Simulation summary

palladium difluoride (PdF2) (#205) / r²SCAN / average volume per atom: 12 A^3/atom; vs lab value: PdF2 (P42/mnm): volume = 13.87 Å³/atom (diffraction)
PtRuNi2Al4 (#38) / GGA-PBEsol / average volume per atom: 13 A^3/atom
zinc-blende BeS (F-43m) / SevenNet-l3i5 (machine-learned potential) / average volume per atom: 14 A^3/atom
Ti8Co7Ir (#139), under 4 GPa / MACE-MPA-0 (machine-learned potential) / average volume per atom: 13 A^3/atom
Pb3Ge12Si (#160) / GGA-PBEsol / average volume per atom: 26 A^3/atom
CaMgMnGa2 (#123) / GGA-PBEsol / average volume per atom: 20 A^3/atom
Ir2Rh3Ag (#156), [0001] axis strained uniaxially by +0.75% / SCAN+rVV10 (remark: doubtful: the cell isn't fully relaxed) / average volume per atom: 14 A^3/atom
IrPd3Ni (#8) / GGA-PBEsol / average volume per atom: 14 A^3/atom